DFT results

Calculations on GeSn2Zn3O6 (P4mm, #99) (at 3 GPa) with HSE06 yield a calculated band gap of 2.17 eV.
With HSE06+D3, we obtain for BaIn2O4 (R-3m) (+3.6% shear strain between [1-100] and [11-20]) a calculated band gap of 2.39 eV. In experiments on unstrained BaIn2O4 (monoclinic, P21/c), the band gap is 2.8 eV (powder, diffuse reflectance).
With GGA-PBEsol, we obtain for intermetallic Nb4Al3 (I4/mmm, #139) (+1.5% biaxial strain in the (001) plane) a calculated band gap of 0.00 eV.
With AM05, we obtain for intermetallic Mo3Co4Sn2 (P-3m1, #164) (+3.38% shear strain between [1-100] and [0001]) a calculated band gap of 0.00 eV.
With GW (G₀W₀@HSE06), we obtain for Zn2Si2As3P (C2, #5) a calculated band gap of 1.91 eV.
Calculations on RuSn2 (Fm-3m) with PBEsol+DMFT yield a calculated band gap of 0.00 eV.
Calculations on the tungsten molybdenum oxide W2MoO6 (P-31m, #162) with PBEsol+DMFT yield a calculated band gap of 0.00 eV.
With r²SCAN, we obtain for rock-salt InSe (Fm-3m) a calculated band gap of 0.00 eV. Measurements on InSe (R3m) find a band gap of 1.26 eV (300 K, Photoluminescence).